Computed values

Task: estimate the EAM (force field) result for Au3Mg (I4/mmm, no. 139).
Answer: C44 37.05 GPa, VRH Poisson's ratio 0.425, polycrystalline longitudinal sound velocity 3.313 km/s, transverse sound velocity v_t of the polycrystalline aggregate 1.193 km/s and elastic-constant Debye temperature T_D 155.1 K

Experiment gives unstrained ZnS (15-layer polytype, R3m) a volume of 19.85 Å³/atom (diffraction).
Q: What does PET-MAD-S 1.6 (machine-learned potential) give for 15R-ZnS ((0001) plane strained biaxially by +1.5%)?
A: The V/N is 20.0 A^3/atom.

Q: What does BLYP give for Pt3Ni3Ge4 (Cm, no. 8) (remark: doubtful: it includes the strain energy of another functional's geometry)?
A: The ΔE_f is -0.15 eV/atom.

Q: What does MS-B86bl give for Ga3Al2N4P (R3m) (remark: doubtful: it includes the strain energy of another functional's geometry)?
A: The ΔE_f is -0.55 eV/atom.

Q: What does DFT-r2SCAN give for RuPd5 (C2/m, no. 12) (+1.6% [100] uniaxial strain)?
A: The computed bandgap energy is 0.00 eV.

Task: estimate the DFT-r2SCAN result for Hf2VIn (P4/mmm, no. 123).
Answer: ΔE_f -0.12 eV/atom

Task: estimate the GW (G0W0 from r²SCAN) result for BeZnSe2 (Cm, no. 8).
Answer: computed bandgap energy 3.55 eV

Task: estimate the DFT-HSE06 result for ordered PbS0.4Se0.4Te0.2 (C2/m, no. 12).
Answer: computed minimum direct band gap 0.900 eV

Task: estimate the DFT-r2SCAN result for HfPd (P4/nmm) (-1.5% biaxial strain in the (110) plane).
Answer: V/N 17.8 A^3/atom

Q: What does PET-OMat-S (machine-learned potential) give for Mg5Sn3 (P4/mmm, no. 123)?
A: The lowest Γ-point phonon frequency excluding acoustic modes (imaginary reported as negative) is 24.95 cm-1.

Task: estimate the DFT-r2SCAN result for VFeCoGa (P42/mmc, no. 131).
Answer: net magnetic moment μ 0.25 μ_B/atom

Task: estimate the DFT-r2SCAN result for Cr4IrCoSi2 (P-4m2) (remark: doubtful).
Answer: net magnetic moment μ 1.00 μ_B/atom